Calculations on monoclinic Cr2FeSe4 in #12 with r2SCAN yield a formation energy per atom of -0.7 eV atom⁻¹.

Calculations on CsMnCl3 in P63/mmc with r2SCAN+rVV10 yield a theoretical direct band gap of 3.40 eV.

Calculations on tetragonal Mo2PV in #131 with r2SCAN yield a formation energy per atom of -0.4 eV atom⁻¹.

Calculations on SrRhIrO6 in P-31c with r2SCAN yield a net magnetic moment μ of 0.0 μ_B/atom.

Calculations on orthorhombic B6O23Si7 in #46 with r2SCAN yield a volume per atom of 24 Å3/atom.

Calculations on tetragonal AsFeMg in #129 with a learned potential, which relaxed it where DFT didn't yield a volume after relaxation with a machine-learning potential only of 16.01 Å3/atom, a formation energy E_f from a purely MLIP-based relaxation of -0.404 eV atom⁻¹ and an E_hull (ML potential only, no DFT relaxation) of 79 meV/atom.

When BaTeO3 (P21/m) is measured, the optical gap is 3.8 eV (from a Tauc plot for direct transitions, at an unstated temperature, by diffuse reflectance, on a powder). Calculations on monoclinic barium tellurite in #11 with HSE06 yield a theoretical energy gap of 3.9 eV.

Calculations on trigonal Ba3MgO8Ti2 in #164 with r2SCANh yield a volume per atom of 15 Å3/atom.